Calculated properties

compound  symmetry  system  functional  remark  result  experiment
Ba3Cu2O5  Immm, #71  -  HSE06  -  theoretical smallest direct gap 2.78 eV  -
BaLaGe2  Pmmn, #59  -  r2SCAN  -  crystallographic density Dx 5.86 g/cm3; cohesive energy (E_coh) 4.24 eV per atom; total density of states (TDOS) at EF 0.579 per eV per atom  -
(001) W6GeSi surface  Pmma, #51  -  r2SCAN  on (001), O next to Si, H to Ge  r2SCAN H2O* dissociation barrier 0.38 eV; r2SCAN transition-state energy for H2O dissociation 0 eV; r²SCAN co-adsorption energy of adjacent H2O fragments -1.24 eV  -
Nb4N5  I4/m, #87  Cu in dilute solid solution  r2SCAN  -  solution energy of Cu 1.28 eV; solution enthalpy ΔH_sol of Cu at the solid solubility limit 1.28 eV; volume change per Cu solute atom 0.5 Å³; ΔH_sol(saturation) − ΔH_sol(elemental reference) 0.00 eV  -
GdSb8(BF3)2(BF4)5F38  Cm, #8  -  r2SCAN+rVV10  -  enthalpy of formation -2.70 eV per atom  -
Al2Ge5O13  P2/m  -  r2SCAN+rVV10  -  G-modulus 128 GPa; Young's modulus E 326 GPa  -
(11-20) ZrSn2 surface  P6_222, #180  -  r2SCAN  -  vacuum work function 3.93 eV  -
TiTaVCo3Sn2Bi  Cm, #8  -  PBEsol  -  enthalpy of formation -0.27 eV per atom  -
LiMg6Ni  I4/mmm, #139  -  r2SCAN  -  atomic volume 18.9 Å³/atom  -
MgCd3Se4  P-43m, #215  -  r2SCAN+rVV10  -  net magnetic moment μ 0.00 Bohr magnetons per atom  -
(101) MgNi2Ge surface  Pnma, #62  treated as non-magnetic  r2SCAN  -  vacuum work function 3.84 eV  -
LaZn3As3  P6_3/mmc, #194  -  G0W0 with spin-orbit coupling  -  theoretical band gap 0.53 eV  -
AlP  Pm-3n, #223  -  DD-RSH-CAM  -  theoretical band gap 2.61 eV  AlP (F-43m): band gap = 2.45 eV (300 K, indirect absorption edge)
Y3Sc2Pt3  P6_3/mcm, #193  -  r2SCAN  -  enthalpy of formation -1.10 eV per atom  -
Al2Th4N3  P-3m1, #164  -  PBEsol  -  enthalpy of formation -1.05 eV per atom  -
Ir2MnGa  Fm-3m, #225  -  r2SCAN  -  enthalpy of formation -0.50 eV per atom  -